DFT results

[DFT (PBEsol)] polar orthorhombic ZrO2: calculated minimum direct band gap = 3.969 eV [measured: ZrO2 (monoclinic, P21/c): smallest direct gap 5.3 eV (electron energy loss spectroscopy)]
[DFT (PBE)] WC-type CrC in P-6m2 (remark: without LO-TO splitting): top zone-centre optical mode = 609 1/cm
[DFT (PBEsol)] monoclinic W2NbMoGe2Si6 in Pm, No. 6, +1% biaxial strain in the (001) plane: maximum distance from W to its first-shell neighbors = 2.719 Å, lattice strain perpendicular to the (001) planes = -0.394 %
[DFT (PBE)] ZrNiAl in P-62m, on the lattice of YNiAl: mean nearest-neighbour distance = 2.707 Å, mean Zr-site bond distance (CN = 11) = 3.021 Å
[SCAN] rhombohedral Cd2Zn3SeTe4 in R3m, No. 160, at 1.5 GPa: calculated minimum direct band gap = 0.896 eV
[r²SCAN+rVV10] trigonal Ge2SbGaTe5 in P3m1, No. 156: average DOS within approximately ±0.2 eV of the Fermi level = 0.252 states/eV per atom
[PET-OMat-S (machine-learned potential)] trigonal TaW2CN2 in P3m1, No. 156: elastic stiffness constant C44 = 159.8 GPa, Poisson's ratio (Hill) = 0.267, isotropic aggregate VP = 6.314 km s⁻¹, transverse acoustic velocity vT in polycrystalline form = 3.562 km s⁻¹, Debye temperature from elastic constants = 535.6 K
[MACE-MPA-0 (machine-learned potential)] Pb2GaNbO6 in Amm2: mean atomic volume = 13.6 Å^3/atom
[MACE-MPA-0 (machine-learned potential)] VNiSi4 in R-3m: mean atomic volume = 14.1 Å^3/atom
[PBE+D3(BJ)] rhombohedral YSb3Te6 in R3m, No. 160: mean atomic volume = 31.8 Å^3/atom
[MACE-MPA-0 (machine-learned potential)] monoclinic YSc2In3N6 in Cm, No. 8: formation enthalpy = -0.77 eV per atom
[DFT (PBE)] HfZr2Zn in Fm-3m (remark: without LO-TO splitting): top zone-centre optical mode = 161 1/cm